Simulation summary

Compound, Space group, measured, Theory, Remark, Result
orthorhombic BaNd2S4, Pnma, -, HSE, 4f levels left out, calculated direct band gap 2.46 eV
monoclinic AgSCN, C2/c, "AgSCN (C2/c): band gap 3.4 eV (powder, nanostructure, diffuse reflectance)", HSE, -, calculated direct band gap 3.74 eV; calculated band-gap energy (incl. SOC) 3.45 eV